Computed values

Task: estimate the PBEsol result for a neutral V$_{Pb}$ center (site 1 of 3) in ordered PbSe$_{0.6}$Te$_{0.4}$ (space group Immm, no. 71) (30-atom cell, from the pure elements).
Answer: defect formation energy 2.00 eV

Task: estimate the B3LYP+SOC result for Cu$_{4}$In$_{4}$TeSe$_{3}$S$_{4}$ (space group P1, no. 1) (remark: doubtful: the k-mesh, or the interpolation on it, may be too coarse).
Answer: CuInSeS–CuInTeS mixing energy (P1 endmembers as reference) 7.524 meV atom⁻¹

Task: estimate the PBEsol result for PdZn$_{8}$ (space group I4/mmm, no. 139) (remark: without LO-TO splitting).
Answer: highest Γ-point phonon frequency 187 cm-1

Q: What does PBEsol give for the (110) surface of ordered CdSe$_{0.5}$Te$_{0.5}$ (space group I$\bar{4}$2d, no. 122) (4.4 Å film)?
A: The VBM depth below vacuum is 5.55 eV.

Task: estimate the r2SCAN result for an As$_{Se}$ center in BeCu$_{2}$GeSe$_{4}$ (space group I$\bar{4}$2m, no. 121) (1 in 16).
Answer: unit-cell parameter a 5.366 angstrom, c-axis lattice parameter 11.26 angstrom, average bond length at the dopant site (4 nearest neighbors) 2.322 angstrom and change in average atomic volume -0.159 %

Q: What does LDA give for a (10-10) film of Mg$_{3}$Ir$_{2}$PdIn$_{3}$ (about 13 Å thick (on the ordered crystal's own axes), with Hg for the outermost In)?
A: The DOS near E$_{F}$ (about ±0.2 eV) is 0.451 states/eV per atom.

Task: estimate the HSE06 result for a neutral V$_{Li}$ center in LiHfPtAl (space group F$\bar{4}$3m, no. 216) (32-atom cell).
Answer: theoretical largest energy gap near the Fermi level 1.646 eV and theoretical energy gap between occupied and unoccupied states 0.000 eV

Task: estimate the r2SCAN result for a La$_{Ba}$ center (9-fold site) in Ba$_{2}$CaAu (space group P4mm, no. 99) (1 in 16).
Answer: unit-cell parameter a 3.915 angstrom, c-axis lattice parameter 10.70 angstrom, average bond length at the dopant site (9 nearest neighbors) 3.512 angstrom and change in average atomic volume -1.316 %

Q: What does LDA give for ordered Ir$_{3}$In$_{0.5}$Al$_{0.5}$ (space group P4/mmm, no. 123)?
A: The DOS near E$_{F}$ (about ±0.4 eV) is 0.972 states/eV per atom.

Task: estimate the LDA result for a neutral Cu-on-Cd antisite in Cu2CdGeS4 (space group I-42m) (32-atom cell).
Answer: theoretical largest energy gap near the Fermi level 0.362 eV and theoretical energy gap between occupied and unoccupied states 0.000 eV
In experiments on undoped Cu2CdGeS4 (orthorhombic wurtzite-like, Pmn21), the band gap is 2.05 eV (quoted from earlier experiment).

Task: estimate the vdW-DF-cx result for Sr$_{6}$AlInO$_{2}$ (space group Fm$\bar{3}$m, no. 225).
Answer: average volume per atom 27.2 Å3/atom

Q: What does r²SCAN+D3(BJ)-ATM give for the (001) surface of LaIrGe (space group P2$_{1}$3, no. 198) (6.5 Å film)?
A: The DOS near E$_{F}$ (about ±0.2 eV) is 0.676 states/eV per atom.

Q: What does HISS give for an As$_{O}$ center in Fe$_{3}$O$_{4}$ (ferroferric oxide) (space group I4$_{1}$/amd, no. 141) (1 in 16) (remark: doubtful: the run may have ended in a false, metastable or unconverged electronic or spin state)?
A: The total spin moment m$_{s}$ of the cell is 52.33 μB.

Task: estimate the rVV10 result for 1T-vanadium diselenide.
Answer: DOS near E$_{F}$ (about ±0.4 eV) 0.710 states/eV per atom, near-E$_{F}$ spin polarization 27.02 % and highest spin moment of any atom 0.832 μB

Task: estimate the r2SCAN result for Al substituting for Ge (next to 4 Cu and 4 V) in ZrVCu2Ge4 (space group P4mm) (1 in 16).
Answer: substitutional energy -0.24 eV

Q: What does MACE-MPA-0 (machine-learned potential) give for Sn$_{2}$Ge$_{3}$S$_{2}$Se$_{3}$ (space group Cm, no. 8)?
A: The lowest q = 0 optical phonon frequency ν$_{opt}$ (minus sign if imaginary) is 42.46 cm-1.

Task: estimate the PBEsol result for the (100) surface of AlB2As3 (space group I-4m2) (8.9 Å film).
Answer: surface energy 1.02 J/m²

Q: What does HSE06 give for a sheet of Sn2ZrF8 (space group C2/m) (1 layer)?
A: The electron affinity χ is 1.55 eV.

Task: estimate the PBEsol result for Gd substituting for Y in YCu2O4 (space group I41/a) (1 in 4).
Answer: unit-cell parameter a 5.622 angstrom, c-axis lattice parameter 9.538 angstrom, average bond length at the dopant site (8 nearest neighbors) 2.390 angstrom and change in average atomic volume 0.617 %

Q: What does r²SCAN+D3(BJ)-ATM give for a neutral Y vacancy in Sr3MgY3S8 (space group R-3m) (30-atom cell, from the pure elements) (remark: doubtful: it includes the strain energy of another functional's geometry)?
A: The defect formation energy is 5.81 eV.

Q: What does LDA give for Ag substituting for Pt in Mo5RuPtAl (space group Pmm2) (1 in 4) (remark: doubtful: it includes the strain energy of another functional's geometry)?
A: The substitutional energy is 1.99 eV.

Task: estimate the rVV10 result for a sheet of NaH$_{3}$O$_{2}$ (space group Pbca, no. 61) (1 layer).
Answer: electron affinity χ 1.63 eV

Task: estimate the rev-vdW-DF2 result for TaMo$_{2}$S$_{6}$ (space group Cm, no. 8).
Answer: E$_{f}$ -1.09 eV per atom

Task: estimate the PBEsol result for a Cu$_{Co}$ center (site 1 of 3) in IrCo$_{5}$Al$_{6}$ (space group C2/m, no. 12) (1 in 15).
Answer: substitutional energy 1.07 eV

Q: What does r2SCAN give for a neutral Ga vacancy (site 1 of 4) in Ga4N3As (space group Pmn21) (32-atom cell)?
A: The average outward breathing displacement of the defect's nearest neighbours is 0.200 angstrom and the maximum host-atom displacement is 0.299 angstrom.

Task: estimate the HSE06 result for a neutral Ti-on-Zn antisite in Ti4ZnN2 (space group Cmcm) (42-atom cell, from the pure elements) (remark: doubtful: it includes the strain energy of another functional's geometry).
Answer: defect formation energy 2.11 eV

Task: estimate the PBEsol result for the (100) surface of SrScHfPt$_{2}$ (space group I$\bar{4}$m2, no. 119) (9.1 Å film).
Answer: workfunction 3.48 eV

Task: estimate the r²SCAN+D3(BJ) result for the (11-20) surface of Zr4ZnInC2 (space group P-6m2) (6.6 Å film).
Answer: workfunction 3.06 eV

Q: What does r²SCAN+D3(BJ) give for a Ca$_{In}$ center (site 1 of 2) in gamma-indium monoselenide (1 in 14) (remark: doubtful)?
A: The c-axis lattice parameter is 25.29 angstrom.

Task: estimate the r²SCAN+rVV10 result for Ge$_{2}$MgSb$_{7}$Te$_{14}$ (space group Pm, no. 6) (close pair).
Answer: closest separation of the Mg atom pair 4.222 angstrom

Q: What does r²SCAN-L give for La$_{3}$YZn$_{3}$Ga (space group R3m, no. 160) (remark: doubtful: it includes the strain energy of another functional's geometry)?
A: The La$_{4}$Zn$_{3}$Ga–Y$_{4}$Zn$_{3}$Ga mixing energy (R$\bar{3}$m endmembers as reference) is 17.02 meV atom⁻¹.

Q: What does HSE06 give for Th4PNAs2O2 (space group Pm) (remark: doubtful: it includes the strain energy of another functional's geometry)?
A: The E$_{f}$ is -2.16 eV per atom.